Calculated properties

At the DFT code (PBEsol) level, Si: silicon with 3 B added and 4 Si removed, in charge state −1, structure 6679a1 shows an E − E_initial of 0.17 eV. According to the study of doping limits (r²SCAN, against HSE06's band edges), wurtzite GaN [P63mc] has a p-type dopability limit above the valence band edge of 0.07 eV and a depth of the n-type pinning level below the bottom of the conduction band of -1.29 eV. At the r2SCAN level, the (3 3 1) face of LaNaPd2 [Fm-3m, no. 225] shows a surface energy σ of 0.73 J/m². According to r2SCAN, CeSiO4 [I41/amd] has an atomic volume of 12.7 Å3/atom. Experiment gives it a volume of 12.49 Å³/atom (diffraction). According to VASP (PBEsol with hybrid band edges), CuAlS2, doped with 10^18.5 cm⁻³ Zn, grown at 950 °C with anion share 1 and copper share 1 has a log₁₀ solid solubility (cm⁻³) of 21.06 and a solute supersaturation Δμ of -0.742 eV. At the r²SCAN+rVV10 level, SnTeO5 [P21/c] shows a volumetric mass density of 6.70 g/cm³, a formation energy with respect to competing phases of 65 meV/atom and an E_coh per atom of 4.24 eV per atom. At the VASP (PBEsol) level, GaP, doped with 10^18 cm⁻³ Mg, grown at 1000 °C with anion share 0.85 and 10^−4 bar of hydrogen, annealed at 600 °C shows a log10 of the hole concentration in cm⁻³ of 17.91, a log₁₀ solid solubility (cm⁻³) of 19.14 and a solute supersaturation Δμ of -0.431 eV. According to HSE06, S2Sc2Se [C2/m, no. 12] has a theoretical electronic band gap of 1.42 eV. According to PBE, the (10-10) face of LaRh [P63/mmc, no. 194] has a surface energy σ of 0.88 J/m². According to r2SCAN, interstitial H in MoB [I41/amd] has a single-atom hydrogen binding energy in the host of -1.25 eV, a V(host + one H atom) − V(host) of 3.2 Å³ and a change in total magnetization of the cell upon insertion of one H atom of 0.00 μB. At the r²SCAN+rVV10 level, rock-salt OZr shows a magnetic moment per atom of 0.00 Bohr magnetons per atom. According to DD-RSH-CAM with spin-orbit coupling, H4I4K3N [I-43m, no. 217] has a theoretical energy by which the lowest direct gap exceeds the band gap with the DD-RSH-CAM functional of 0.00 eV. According to PET-MAD, on structures that it relaxed and DFT didn't, the (0 0 1) face of AsIr2LaSi [P4/nmm, no. 129] (remark: on (001), nearest to As and Ir) has an activation energy for dissociative chemisorption of N2(g) (ML potential energies and geometries) of 2.59 eV, an energy of the N2 dissociation transition state, optimised and evaluated with a machine-learned interatomic potential of 2.59 eV and a N2 dissociation final-state energy E_FS (adjacent fragments, ML potential energies and geometries) of 1.61 eV. According to r2SCAN, Pb2ScTaO6 [R3] has a theoretical electronic band gap of 3.49 eV. At the RPBE level, the (210) surface of YbPtGa [Pnma] shows a C adsorption energy (RPBE) of 2.85 eV, an O adsorption energy (RPBE) of -0.57 eV and a ΔE_C* − ΔE_O* (RPBE) of 3.42 eV. According to HSE06, BiO4P [I41/amd, no. 141] has a theoretical direct band gap of 6.03 eV. At the the study of doping limits (r²SCAN+rVV10, against HSE06's band edges) level, CsLaS2 [R-3m, no. 166] shows a p-type dopability limit above the valence band edge of 0.40 eV and a depth of the n-type pinning level below the bottom of the conduction band of -0.57 eV. According to PBE hop and exchange barriers with kinetic Monte Carlo, Al/Al(100) at −2% strain, 320 K and 2 ML/s has a fraction of atoms intermixed into the seed by exchange of 0.0 %. According to HSE06+D3, beta-Cu2HgI4 has a formation energy per atom of -0.31 eV per atom. According to our DFT code (PBE-D4), SiO2 (zeolite framework type AFI, T = 370 K, P = 3 bar) (10% SF6 in N2, desorption at 0.02 bar) has a proportion of the adsorbed gas released of 31.0 %. At the r²SCAN+rVV10 level, FInS2Sr [Pmmn, no. 59] shows an atomic volume of 21.8 Å3/atom. According to PBE, YCo4In [F-43m] has a largest atomic magnetic moment of 1.32 μB, a saturation magnetic polarisation J_s of 0.62 T, an abs(P(E_F)) of 68 % and an energetic preference for ferromagnetism over the lowest-lying alternative ordering of 29 meV per magnetic atom. According to r2SCAN, Pt2SbSn [Pmmn, no. 59] has a formation energy per atom of -0.52 eV per atom. At the r2SCAN level, CuTaTc2S4 [P-1] shows a formation energy per atom of -0.80 eV per atom.